Simulation summary

Crystal; Space group; System; Theory; Result; expt.
hexagonal niobium arsenide NbAs; P6₃/mmc; -; PET-OMAD-S (machine-learned potential); volume 17 Å³/atom; NbAs (I41md): volume = 17.39 Å³/atom (diffraction)
MgBe2N2; P-3m1; at 4.5 GPa; HSE06@PBE; calculated smallest direct gap 6.796 eV; -